Simulation summary

Free holes in Sr$_{6}$BiAlB$_{6}$O$_{18}$ in R$\bar{3}$ was studied in HSE06 + spin-orbit coupling, where its maximum S²σ/τ at 300 K equals 8.4 ×10¹⁰ W/(m K² s), its maximum S²σ/τ at 600 K equals 8.0 ×10¹⁰ W/(m K² s) and its maximum S²σ/τ at 900 K equals 6.3 ×10¹⁰ W/(m K² s). Within r2SCAN+rVV10, tetragonal AgTmTe2 (for T = 300 K) is found to have a frequency ω at which the normalized cumulative κ$_{L}$ reaches 50% of 23 cm⁻¹ and a frequency ω at which the normalized cumulative κ$_{L}$ reaches 90% of 70 cm⁻¹. Within r2SCAN, IrYBa$_{3}$O$_{6}$ in R$\bar{3}$c (300 K) is found to have a lattice thermal conductivity (κ$_{l}$) along [100] of 4.6 W/m·K, a κ$_{L}$ along b of 4.6 W/m·K and a lattice part of the thermal conductivity along c of 8.5 W/m·K. Ag$_{6}$SeF$_{12}$ in R$\bar{3}$ was studied in r2SCAN, where its heat of formation equals -1.36 eV atom⁻¹. uvarovite (Cr$_{2}$Ca$_{3}$Si$_{3}$O$_{12}$) was studied in r2SCAN+U, where its mean linear thermal expansivity at 1000 K equals 9.0 10⁻⁶/K and its mean linear thermal expansivity at 1300 K equals 9.1 10⁻⁶/K. BiLiF$_{4}$ in I4$_{1}$/a was studied in r2SCAN, where its r2SCAN band gap at 300 K equals 4.27 eV. Within r2SCAN+rVV10, silver aluminum telluride in Pmn2$_{1}$ (300 K) is found to have a frequency ω at which the normalized cumulative κ$_{L}$ reaches 50% of 24 cm⁻¹ and a frequency ω at which the normalized cumulative κ$_{L}$ reaches 90% of 91 cm⁻¹. pyrochlore samarium stannate was studied in r2SCAN, where its heat of formation equals -2.83 eV atom⁻¹. When it is measured, the formation enthalpy is -3059 kJ/mol (drop solution calorimetry with the oxides' enthalpies). Within r2SCAN+rVV10, MgHgSe2 in Cm (at 300 K) is found to have a frequency ω at which the normalized cumulative κ$_{L}$ reaches 50% of 34 cm⁻¹ and a frequency ω at which the normalized cumulative κ$_{L}$ reaches 90% of 93 cm⁻¹. Electrons as charge carriers in AuLaO$_{3}$ in Pbcm was studied in HSE06 + spin-orbit coupling, where its maximum S²σ/τ at 300 K equals 11 ×10¹⁰ W/(m K² s), its maximum S²σ/τ at 600 K equals 19 ×10¹⁰ W/(m K² s) and its maximum S²σ/τ at 900 K equals 29 ×10¹⁰ W/(m K² s). Heusler ScNi2Sn in Fm-3m was studied in r2SCAN, where its plasma frequency equals 3.9 eV, its root mean square electron velocity on the Fermi surface equals 0.41 ×10⁶ m/s, its logarithmic average phonon frequency ω$_{log}$ equals 12 meV, its λ-weighted rms phonon frequency √⟨ω²⟩ equals 14 meV, its Eliashberg function moment 2∫ω α²F(ω) dω equals 91 meV² and its energy below which phonons contribute 50% of the EPC constant λ equals 11 meV. Within r2SCAN, Ru$_{7}$W in P$\bar{6}$m2 is found to have a ΔV$_{ZP}$/V$_{static}$ of 0.27 % of volume, a V(300 K) of 13.86 Å³/atom, a mass density at 300 K of 13.35 g/cm3, a bulk modulus without zero-point or thermal effects of 334 GPa, an inverse compressibility at 0 K of 330 GPa and an inverse compressibility at 300 K of 325 GPa. Within r2SCAN, Cs4KLiGa2F12 in R-3m is found to have a constant-volume specific heat capacity at 298 K of 0.465 J/(g K). Within r2SCAN, CoNi8 in I4/mmm is found to have an average vibrational frequency of the cobalt atoms of 209 cm⁻¹ and an average vibrational frequency of the nickel atoms of 214 cm⁻¹. Holes in ScInSnF6 in P3m1 was studied in HSE06 + spin-orbit coupling (remark: The holes are so heavy that they may hop rather than move in bands, which the calculation assumes), where its Seebeck coefficient S at T = 900 K and doping concentration 1e+18 cm⁻³ equals 802 uV/K, its Seebeck coefficient S at T = 900 K and doping concentration 1e+19 cm⁻³ equals 603 uV/K, its Seebeck coefficient S at T = 900 K and doping concentration 1e+20 cm⁻³ equals 405 uV/K and its Seebeck coefficient S at T = 900 K and doping concentration 1e+21 cm⁻³ equals 203 uV/K. Within r2SCAN + spin-orbit coupling, D024 Pt$_{3}$Ti (remark: The undoped crystal's own electrons and holes change the coefficient by 10 μV/K or more up to 10²¹ per cm³ at 300 K, up to 10²¹ at 600 K and up to 10²¹ at 900 K, and the second set's often at heavier doping and lower temperature too. Those values, of which some even have their sign reversed, hang on the overlap, and on giving electrons and holes the same relaxation time. HSE06 gives these bands no gap) is found to have a number density of carriers of each sign without doping at 300 K of 3.5e+20 per cm³, a number density of carriers of each sign without doping at 600 K of 6.7e+20 per cm³ and a number density of carriers of each sign without doping at 900 K of 1.1e+21 per cm³.